Calculated properties

When Pb (Fm-3m) is measured, a = 4.94 Å. At the rev-vdW-DF2 level, Pb (space group Fm-3m) shows a lattice constant a of 4.995 Å.
In experiments on SrAl2O4 (P21), a = 8.447, b = 8.816, c = 5.163 Å (diffraction, on the paper's own axes). At the optB88-vdW level, monoclinic strontium monoaluminate shows a lattice constant a of 5.196 Å, a lattice constant b of 8.844 Å, a lattice constant c of 8.448 Å and a cell angle β of 93.57 degrees.
Experimentally, CoS2 (Pa-3) has a saturation moment per atom of 0.28 μB (ground state). According to vdW-DF2, CoS2 (space group Pa-3) has a net moment of 0.33 μB/atom.
According to PBEsol, PbHfO3 (space group Pbam) has an energy of formation of -2.57 eV/atom.
According to LDA, Fe7C3 (space group Pnma) has a spin moment of Fe of 1.25 μB.
When MgB2 (P6/mmm) is measured, the volume is 9.68 Å³/atom (diffraction). According to BLYP, AlB2-type magnesium diboride has a volume of 9.8 Å³/atom.
At the HSE06+D3 level, CaC2-type lutetium dicarbide shows a volume of 12.4 Å³/atom.
In the lab, GeS (Pnma) shows a band gap of 1.77 eV (298 K). At the rVV10 level, orthorhombic germanium(II) sulfide shows a calculated band gap of 1.31 eV.
Experiment gives ErSi2 (P6/mmm) a = 3.79, c = 4.085 Å (AlB2 type). At the vdW-DF3-opt2 level, ErSi2 (space group P6/mmm) shows a lattice constant a of 4.081 Å and a lattice constant c of 3.826 Å.
As measured, V2CAs (P63/mmc) has a Debye temperature of 444 K (211 MAX phase, calorimetric). According to PBE+U, V$_{2}$CAs MAX phase has a longitudinal speed of sound of 6.27 km/s, a transverse speed of sound of 3.70 km/s and a Debye temperature of 521 K.
As measured, HfB2 (P6/mmm) has a formation enthalpy of -80 kcal/mol (298 K). According to r²SCAN, corrected for spin-orbit coupling, AlB2-type hafnium diboride (space group P6/mmm) has an energy of formation of -1.07 eV/atom.
Measurements on RbY(TeO3)2 (Pnma) find a = 13.728, b = 6.041, c = 8.632 Å (298 K, diffraction, on the paper's own axes). At the PBEsol level, RbY(TeO$_{3}$)$_{2}$ (space group Pnma) shows a lattice constant a of 13.558 Å, a lattice constant b of 6.058 Å and a lattice constant c of 8.655 Å.
At the HSE06 level, CsNbB$_{2}$O$_{6}$ (space group Pmn2$_{1}$) shows a calculated least direct gap of 5.33 eV.
In experiments on In (I4/mmm), the C33 is 45.15 GPa (tetragonal, single crystal, 300 K, adiabatic), the C44 is 6.55 GPa (single crystal, 293 K) and the C66 is 12.1 GPa (body-centered tetragonal, single crystal, 298 K, adiabatic). At the revTPSS level, body-centered tetragonal indium metal shows an elastic constant C33 of 56.3 GPa, an elastic constant C44 of 9.1 GPa and an elastic constant C66 of 6.8 GPa.
Experiment gives CaZrO3 (Pm-3m) a volume of 12.99 Å³/atom (diffraction). At the HSE06 level, cubic CaZrO3 (space group Pm-3m) shows a volume of 13.8 Å³/atom.
Measurements on GdAlO3 (Pnma) find a = 5.305, b = 7.449, c = 5.254 Å (295 K, diffraction, on the paper's own axes). At the r²SCANh level, gadolinium orthoaluminate perovskite shows a lattice constant a of 5.298 Å, a lattice constant b of 7.429 Å and a lattice constant c of 5.236 Å.
At the vdW-DF-cx level, CsGdCdSe$_{3}$ (space group Cmcm) shows an energy of formation of -1.40 eV/atom.
As measured, BaFe2Se3 (Pnma) has a volume of 24.50 Å³/atom (5 K, diffraction). According to r²SCAN0, BaFe$_{2}$Se$_{3}$ (space group Pnma) has a volume of 27.1 Å³/atom.
Measurements on LaAl3 (P63/mmc) find a formation enthalpy of -176 kJ/mol (powder, direct calorimetry). At the LDA level, Ni3Sn-type lanthanum trialuminide shows an energy of formation of -0.44 eV/atom.
At the B3LYP level, α-trimagnesium diantimonide shows a calculated least direct gap of 2.05 eV.
As measured, Eu3Fe5O12 (Ia-3d) has a = 12.498 Å (garnet). At the RPBE level, EuIG (space group Ia-3d) shows a lattice constant a of 12.712 Å.
Experimentally, GaAsO4 (P3121) has a formation enthalpy of -240.6 kcal/mol (298 K). At the BEEF-vdW level, α-quartz-type GaAsO4 (space group P3121) shows an energy of formation of -1.47 eV/atom.
Experiment gives KZnF3 (Pm-3m) a static permittivity of 8.85. According to revPBE+D3, perovskite potassium zinc trifluoride (space group Pm-3m) has a static permittivity of 9.7.
As measured, KH3Se2O6 (Pbcn) has an optical gap of 4.88 eV (single crystal, 293 K, optical absorption edge). At the revTPSS level, KH3Se2O6 (space group Pbcn) shows a calculated band gap of 4.94 eV.